Computed values

Within r²SCAN, Al substituting for Cd (site 1 of 6) in MgCd6Te7 (R3m) (1 in 18) is found to have a unit-cell parameter a of 4.631 angstrom, a length of lattice vector c of 79.00 angstrom, a mean dopant-site bond length (CN = 4) of 2.697 angstrom and a relative change in mean atomic volume of 0.003 %. Mg₄CuO₅ (I4/mmm) was studied in r²SCAN, where its unit-cell parameter a equals 2.985 angstrom and its length of lattice vector c equals 20.87 angstrom. Within r²SCAN, a substitutional tantalum impurity at the vanadium site (4-fold site) in Sc₂VO₅ (I-4) (1 in 5) is found to have a unit-cell parameter a of 7.790 angstrom, a length of lattice vector c of 14.60 angstrom, a mean dopant-site bond length (CN = 4) of 1.855 angstrom and a relative change in mean atomic volume of 0.808 %. Within r²SCAN, Cd substituting for Ga (site 4 of 6) in Ga6N3P2As (Pm) (1 in 12) is found to have a unit-cell parameter a of 6.332 angstrom, a cell length b of 3.472 angstrom, a length of lattice vector c of 8.656 angstrom, a mean nearest-neighbor distance d_NN of the dopant site of 2.147 angstrom and a relative change in mean atomic volume of 1.346 %. Within PBEsol, MnCu₂Ga (Fm-3m) is found to have a unit-cell parameter a of 5.839 angstrom, a ρ of 8.402 g/cm^3, a ⟨d_NN⟩ of 2.528 angstrom and a min. internuclear distance of 2.528 angstrom. Ag substituting for Si in SiN2 (Pa-3) (1 in 16) was studied in r²SCAN, where its unit-cell parameter a equals 4.476 angstrom, its mean dopant-site bond length (CN = 6) equals 2.061 angstrom and its relative change in mean atomic volume equals 2.450 %. MgNi₂Al (Fm-3m) was studied in r²SCAN, where its unit-cell parameter a equals 5.856 angstrom. A substitutional iodine impurity at the sulfur site (site 1 of 2) in Cu₂Al₂S₃Te (C2) (1 in 12) was studied in r²SCAN, where its unit-cell parameter a equals 12.20 angstrom, its cell length b equals 5.513 angstrom, its length of lattice vector c equals 5.539 angstrom, its mean dopant-site bond length (CN = 4) equals 3.192 angstrom and its relative change in mean atomic volume equals 3.227 %. Within r²SCAN, YB2C2 (P4/mbm) is found to have a unit-cell parameter a of 5.337 angstrom and a length of lattice vector c of 3.584 angstrom. Experiment gives YB2C2 (P4/mbm) a = 5.351, c = 3.561 Å (powder X-ray diffraction). A (110) film of Zr3Ti2Zn (about 9 Å thick) was studied in PBEsol, where its unit-cell parameter a equals 4.299 angstrom, its cell length b equals 12.35 angstrom, its ⟨d_NN⟩ equals 2.838 angstrom and its thickness excluding van der Waals radii equals 6.488 angstrom. Within PBEsol, Ag₂SiTe₃ (P2₁/c) is found to have a unit-cell parameter a of 7.086 angstrom, a cell length b of 7.261 angstrom, a length of lattice vector c of 14.64 angstrom, a ρ of 6.223 g/cm^3, a ⟨d_NN⟩ of 2.604 angstrom and a β (conventional cell) of 117.4 degrees. In3Ga3P4As2 (P1) was studied in r²SCAN, where its unit-cell parameter a equals 4.058 angstrom, its cell length b equals 8.159 angstrom and its length of lattice vector c equals 9.114 angstrom. Within PBEsol, SrPSe₃ (P2₁/c) is found to have a unit-cell parameter a of 6.958 angstrom, a cell length b of 7.699 angstrom, a length of lattice vector c of 11.76 angstrom, a ρ of 4.551 g/cm^3, a ⟨d_NN⟩ of 2.386 angstrom and a β (conventional cell) of 124.5 degrees. Experiment gives SrPSe3 (P21/c) a = 6.963 Å (single crystal, single-crystal X-ray diffraction, on the paper's own axes). Ba₃Sr₄O₇ (Immm) was studied in HSE06, where its unit-cell parameter a equals 3.758 angstrom, its cell length b equals 5.328 angstrom and its length of lattice vector c equals 26.42 angstrom. Within r²SCAN, a substitutional silicon impurity at the gallium site in ScTaGa (P4/nmm) (1 in 8) is found to have a unit-cell parameter a of 3.928 angstrom, a length of lattice vector c of 7.485 angstrom, a mean dopant-site bond length (CN = 9) of 2.806 angstrom and a relative change in mean atomic volume of -0.429 %. Within r²SCAN, CaBiO₂I (I4mm) is found to have a unit-cell parameter a of 3.994 angstrom and a length of lattice vector c of 13.51 angstrom. Within r²SCAN, ZnGa₄GeN₆ (Cm) is found to have a unit-cell parameter a of 5.513 angstrom, a cell length b of 9.554 angstrom and a length of lattice vector c of 5.192 angstrom. Within PBEsol, a (110) film of Sr2Ir (about 8 Å thick) is found to have a unit-cell parameter a of 5.039 angstrom, a cell length b of 7.127 angstrom, a ⟨d_NN⟩ of 3.021 angstrom and a thickness excluding van der Waals radii of 5.125 angstrom. Within r²SCAN, a substitutional manganese impurity at the tungsten site (site 1 of 3) in W₂N₃ (Cm) (1 in 12) is found to have a unit-cell parameter a of 4.959 angstrom, a cell length b of 8.555 angstrom, a length of lattice vector c of 5.316 angstrom, a mean dopant-site bond length (CN = 6) of 2.008 angstrom and a relative change in mean atomic volume of -1.471 %. A substitutional tin impurity at the silicon site (site 3 of 7) in Ge₅Si₇ (Pm) (1 in 14) was studied in r²SCAN, where its unit-cell parameter a equals 5.576 angstrom, its cell length b equals 3.947 angstrom, its length of lattice vector c equals 11.83 angstrom, its mean dopant-site bond length (CN = 4) equals 2.567 angstrom and its relative change in mean atomic volume equals 2.495 %. Mo substituting for Nb in NbNi5 (F-43m) (1 in 4) was studied in r²SCAN, where its unit-cell parameter a equals 6.514 angstrom, its mean dopant-site bond length (CN = 16) equals 2.715 angstrom and its relative change in mean atomic volume equals -0.692 %. Within PBEsol, Co3PtPd (R3m) is found to have a unit-cell parameter a of 2.628 angstrom, a length of lattice vector c of 31.33 angstrom, a ρ of 12.72 g/cm^3, a ⟨d_NN⟩ of 2.526 angstrom and a min. internuclear distance of 2.401 angstrom. Within r²SCAN, a substitutional sulfur impurity at the oxygen site (next to 3 Ga) in ZnGa₂GeO₆ (P-3m1) (1 in 24) is found to have a unit-cell parameter a of 3.034 angstrom, a length of lattice vector c of 15.24 angstrom, a mean dopant-site bond length (CN = 3) of 2.245 angstrom and a relative change in mean atomic volume of 8.213 %. InAl₂BAs₄ (R3m) was studied in r²SCAN, where its unit-cell parameter a equals 3.950 angstrom, its length of lattice vector c equals 39.08 angstrom, its ρ equals 4.521 g/cm^3, its ⟨d_NN⟩ equals 2.344 angstrom and its min. internuclear distance equals 2.055 angstrom.